Task: estimate the DFT (r2SCAN) result for ScKTe$_{2}$ (P$\bar{3}$m1, no. 164).
Answer: volume per atom 32.9 Å^3/atom

Experiment gives NbIr (P4/mmm) a volume of 15.65 Å³/atom (diffraction).
Q: What does DFT (r2SCAN) give for NbIr (P2/m, no. 10)?
A: The volume per atom is 15.9 Å^3/atom.

When RhSn (P213) is measured, the volume is 16.92 Å³/atom (diffraction).
Task: estimate the DFT-PBEsol result for RhSn (P6$_{3}$/mmc, no. 194).
Answer: volume per atom 18.8 Å^3/atom

Task: estimate the vdW-DF2 result for TlScF$_{6}$ (R$\bar{3}$, no. 148) (+2.4% uniaxial strain along [0001]).
Answer: volume per atom 15.3 Å^3/atom